Calculated properties

Within LDA, a (010)-oriented surface of Ga2 Mg1 Ru1 in P2₁/c (7.4 Å slab) is found to have a work function of 4.44 eV.
YPdAu4 in R3m was studied in MACE-MPA-0 (machine-learned potential), where its energy of formation equals -0.53 eV/atom.
Pb incorporated on the Sn sublattice (Pb_Sn) in ζ′-Au₅Sn (site fraction 1/4) was studied in r²SCAN, where its substitution energy equals 0.25 eV.
Within r2SCAN+rVV10+SOC, Al1 Au2 Ti1 in Fm-3m is found to have a density of states within about 0.4 eV of the Fermi level of 0.548 states/eV per atom.
HgZn4STe4 in Cm was studied in PET-OMAD-S (machine-learned potential), where its volume equals 27.4 Å³/atom.
Within LDA, Sb substituting for Se in MgCdSe2 in P-4m2 (1 in 16) is found to have a net spin moment of the cell of 1 μB and a largest spin moment on one atom of 0.494 μB.
Cl substituting for S in LaSAt in R-3m (1 in 8) was studied in optB88-vdW, where its theoretical widest gap near the Fermi level equals 2.179 eV and its theoretical gap between filled and empty levels equals 0.135 eV.
Within PBEsol+SOC, N incorporated on the O sublattice (N_O) in americium dioxide (AmO₂) in Fm-3m (site fraction 1/16) (remark: doubtful) is found to have a density of states within about 0.4 eV of the Fermi level of 0.881 states/eV per atom.
Within GGA-PBEsol, the (11-20) surface of LuPtP in P-6m2 (8.1 Å film) is found to have a density of states within about 0.2 eV of the Fermi level of 0.370 states/eV per atom.
A (001)-oriented surface of monoclinic sodium antimony disulfide (8.5 Å slab) was studied in HSEsol, where its ionization energy equals 5.12 eV.
Within SOGGA, Cl incorporated on the S sublattice (Cl_S) in beta-mercury sulfide in F-43m (with 6.25% chlorine) is found to have a theoretical gap between filled and empty levels of 0.000 eV.
A neutral Pt vacancy defect (Vac_Pt) (site 4 of 4) in Pt9 Sc2 Y1 in P4/mmm (24-atom supercell, elemental reference states) was studied in GGA-PBEsol, where its defect formation energy equals 1.80 eV.
Within r2SCAN+D3(BJ), a neutral F interstitial in CdGa2Se2Te2 in P1 (35-atom cell, from the pure elements) is found to have a defect formation energy of -1.70 eV.
Experimentally, undoped Fe3Al2Si3 (P-1) has a band gap of 0.18 eV (polycrystal, Arrhenius plot of resistivity). Within HSE12, C substituting for Si (7-fold site) in Fe3Al2Si3 in P-1 (16.7% C) is found to have a theoretical widest gap near the Fermi level of 1.496 eV and a theoretical gap between filled and empty levels of 1.496 eV.
A sheet of GeBi2Se4 in R-3m (2 layers) was studied in rVV10, where its cleavage energy equals 0.41 J/m2.
Sn incorporated on the In sublattice (Sn_In) in Au1 In2 Sc3 in P4/mmm (site fraction 1/8) was studied in r2SCAN+SOC (remark: doubtful: it includes the strain energy of another functional's geometry), where its substitution energy equals -0.13 eV.
Within GGA-PBEsol, the (010) surface of Mg6SSe5 in C2/m (17.2 Å film) is found to have an electron affinity of 3.80 eV.
Within r2SCAN+D3(BJ), a (100)-oriented surface of ordered Cs₀.₅Rb₀.₅BrF in I4mm (6.2 Å slab) is found to have an ionization energy of 4.64 eV.
Within HSE06, Nb2 Rh1 in I4/mcm is found to have a density of states within about 0.2 eV of the Fermi level of 0.644 states/eV per atom.
Within r²SCAN, S incorporated on the O sublattice (S_O) in Cs1 Ir1 O4 Rb2 in I-4m2 (site fraction 1/16) is found to have a net spin moment of the cell of 8 μB and a largest spin moment on one atom of 0.786 μB.
Within LDA, neutral antisite As on the In sublattice (As_In) in Al4 As6 Ga1 In1 in P3m1 (48-atom supercell, elemental reference states) (remark: doubtful: it includes the strain energy of another functional's geometry) is found to have a defect formation energy of 1.40 eV.
Within SevenNet-l3i5 (machine-learned potential), a neutral Zn vacancy defect (Vac_Zn) in Cd1 Mg4 O6 Zn1 in C2/m (48-atom supercell, elemental reference states) is found to have a defect formation energy of 3.41 eV.
Ag3 Au2 in R-3m was studied in r2SCAN+SOC, where its density of states within about 0.2 eV of the Fermi level equals 0.258 states/eV per atom.
Within r²SCAN, P incorporated on the Se sublattice (P_Se) in Al1 Cd1 In1 Se4 in I-4 (site fraction 1/20) is found to have a substitution energy of 2.01 eV.
Cu incorporated on the Cd sublattice (Cu_Cd) (site 3 of 6) in Cd6 S1 Te6 Zn1 in P1 (site fraction 1/12) was studied in r²SCAN, where its substitution energy equals 1.42 eV.
Within PET-OMat-S (machine-learned potential), a (100)-oriented surface of Cr1 V7 in I4/mmm (8.3 Å slab) is found to have a surface energy of 2.46 J/m2.
Sn incorporated on the In sublattice (Sn_In) in In1 Pd3 in Pm-3m (site fraction 1/8) was studied in r²SCAN, where its density of states within about 0.4 eV of the Fermi level equals 0.682 states/eV per atom.
Within HSE06, Al6 As5 P1 in C2 is found to have an energy of formation of -0.64 eV/atom.
Lu incorporated on the Y sublattice (Lu_Y) in ordered YSc₂.₅In₀.₅N₄ in C2/m (site fraction 1/6) was studied in SCAN0, where its theoretical widest gap near the Fermi level equals 2.300 eV and its theoretical gap between filled and empty levels equals 2.300 eV.
Within r²SCAN, the (100) surface of In4GaP3As2 in Imm2 (6.2 Å film) is found to have a surface energy of 0.70 J/m2.
Within r²SCAN, Sn substituting for As (next to 1 Al and 3 Ga) in Ga5AlN3As3 in P31m (1 in 9) is found to have a change in volume per atom of 1.113 %.
Within BEEF-vdW, a neutral C vacancy defect (Vac_C) (next to 3 Ta and 3 Ti) in Al2 C4 Ta5 Ti1 in P-3m1 (48-atom supercell, elemental reference states) (remark: doubtful: it includes the strain energy of another functional's geometry) is found to have a defect formation energy of 1.85 eV.